We ran the study of a defect (r²SCAN+rVV10, against HSE06's band edges) on Gaᵢ in SiSeS (P2₁/c) and found that its mid-gap defect formation energy in the most favourable chemical-potential limit is 1.85 eV and its interstitial formation energy at mid-gap (elemental reference) is 1.24 eV.

Experimentally, Rb3YF6 (I4/mmm) has a volume of 20.16 Å³/atom (diffraction). We ran DFT (r2SCAN) on Rb₃YF₆ (I4/mmm) and found that its volume is 23.5 Å^3/atom.

When Cd₃Zn₁₂RuSe₁₆ (I4̄2m) is calculated with hybrid DFT (HSE06), the calculated electronic band gap is 1.16 eV.

When the PbHg₇Zn₈S₁₆(011) surface (P1) is calculated with DFT (r2SCAN), the surface energy γ is 0.33 J/m2.